{"formula": "Sc2NiPt3Si4", "sg": "P-4m2", "xc": "r2SCAN", "volume [Å³/atom]": 15.6}
{"formula": "triclinic C17H16N2O", "sg": "P1", "xc": "r2SCAN+rVV10", "volume [Å³/atom]": 8.7, "expt.": "volume 9.36 Å³/atom (293 K, diffraction)"}
{"formula": "orthorhombic Ta7Mo5", "sg": "Cmmm", "xc": "r2SCAN", "volume [Å³/atom]": 16.9}
{"formula": "monoclinic Ir3Ge2P2", "sg": "P2_1/c", "xc": "r2SCAN", "volume [Å³/atom]": 16.6}
{"formula": "tetragonal Sr2Mg5Ga3", "sg": "P-4m2", "xc": "r2SCAN", "volume [Å³/atom]": 25.4}
{"formula": "hexagonal Dy3BeCrS7", "sg": "P6_3", "xc": "r2SCAN", "volume [Å³/atom]": 19.8}
{"formula": "BaHfZn4", "sg": "P6/mmm", "xc": "r2SCAN", "volume [Å³/atom]": 21.9}
{"formula": "monoclinic BaP", "sg": "C2/m", "xc": "r2SCAN+rVV10", "volume [Å³/atom]": 30.5}
{"formula": "triclinic C7H8N2O4", "sg": "P-1", "xc": "r2SCAN+rVV10", "volume [Å³/atom]": 9.3, "expt.": "volume 9.98 Å³/atom (294 K, diffraction)"}
{"formula": "hexagonal NaMo3Se3", "sg": "P6_3/m", "xc": "r2SCAN", "volume [Å³/atom]": 21.4}
{"formula": "La2NbIr4Ge3", "sg": "P-4m2", "xc": "r2SCAN", "volume [Å³/atom]": 19.1}
{"formula": "tetragonal LaZrCu2", "sg": "P4/mmm", "xc": "r2SCAN", "volume [Å³/atom]": 20.4}
{"formula": "TiCu3Zn", "sg": "Cmcm", "xc": "r2SCAN", "volume [Å³/atom]": 12.8}
{"formula": "orthorhombic Hf4CuGa3", "sg": "Pmm2", "xc": "r2SCAN", "volume [Å³/atom]": 18.2}
{"formula": "orthorhombic Er2Ni2In", "sg": "Cmmm", "xc": "r2SCAN", "volume [Å³/atom]": 19.6}
{"formula": "Rb3Ag2MgBr9", "sg": "P-3m1", "xc": "r2SCAN+rVV10", "volume [Å³/atom]": 30.2}
{"formula": "Ca2YCu2", "sg": "P4/mbm", "xc": "r2SCAN", "volume [Å³/atom]": 25.0}
{"formula": "orthorhombic RuICl2", "sg": "Cmcm", "xc": "r2SCAN+rVV10", "volume [Å³/atom]": 26.1}
{"formula": "orthorhombic Ba2MgThS5", "sg": "Cmc2_1", "xc": "r2SCAN+rVV10", "volume [Å³/atom]": 26.8}
{"formula": "monoclinic LiEuBO3", "sg": "C2/m", "xc": "r2SCAN", "volume [Å³/atom]": 10.9}
{"formula": "monoclinic Li3U2ZrS6", "sg": "C2/m", "xc": "r2SCAN", "volume [Å³/atom]": 19.9}
{"formula": "FeCo", "sg": "Cmmm", "xc": "r2SCAN", "volume [Å³/atom]": 11.4, "expt.": "FeCo (Pm-3m): volume 11.66 Å³/atom (diffraction)"}
{"formula": "PuS2O9", "sg": "P-1", "xc": "r2SCAN", "volume [Å³/atom]": 14.1}
{"formula": "HfSi", "sg": "Cmcm", "xc": "r2SCAN", "volume [Å³/atom]": 16.9, "expt.": "HfSi (Pnma): volume 16.97 Å³/atom (diffraction)"}
{"formula": "cubic LaSc3Fe", "sg": "Pm-3m", "xc": "r2SCAN", "volume [Å³/atom]": 24.7}
{"formula": "tetragonal La4Cu3O4Se4", "sg": "I-42m", "xc": "r2SCAN", "volume [Å³/atom]": 19.1}
{"formula": "rhombohedral Ag3Pt3Te8", "sg": "R-3m", "xc": "r2SCAN+rVV10", "volume [Å³/atom]": 27.1}
{"formula": "YZr2Zn6", "sg": "P6/mmm", "xc": "r2SCAN", "volume [Å³/atom]": 17.9}
{"formula": "monoclinic AgInMo2O8", "sg": "C2", "xc": "r2SCAN", "volume [Å³/atom]": 13.1}
{"formula": "tetragonal Tl2TiCl5F", "sg": "I4mm", "xc": "r2SCAN+rVV10", "volume [Å³/atom]": 24.6}
{"formula": "tetragonal BaEuCu2Se2F2", "sg": "P4mm", "xc": "r2SCAN", "volume [Å³/atom]": 19.1}
{"formula": "orthorhombic ScRuZn", "sg": "Imma", "xc": "r2SCAN", "volume [Å³/atom]": 16.1}